At the DFT-LDA level, AgMgCsTe2 (#119) shows a volume of 30.7 Å³ per atom. At the MACE-MPA-0 (machine-learned potential) level, Ga6N2P3As (P3m1) (+2% biaxial strain in the (0001) plane) shows a volume of 18.6 Å³ per atom. At the r²SCAN level, tristrontium aluminate (#139) shows a volume of 12.9 Å³ per atom. According to GGA-PBEsol, Ca3GeO (#74) has a volume of 20.4 Å³ per atom. When Ca3GeO (Pm-3m) is measured, the volume is 21.14 Å³/atom (diffraction). According to r²SCAN, Al5Bi3Se3 (Pmm2) has a volume of 30.1 Å³ per atom. At the SCAN+rVV10 level, WMoS6 (#12) shows a volume of 18.9 Å³ per atom. According to AM05, CoIr4 (#87) has a volume of 13.3 Å³ per atom. At the GGA-PBEsol level, AgRuScY (#99) shows a volume of 19.3 Å³ per atom.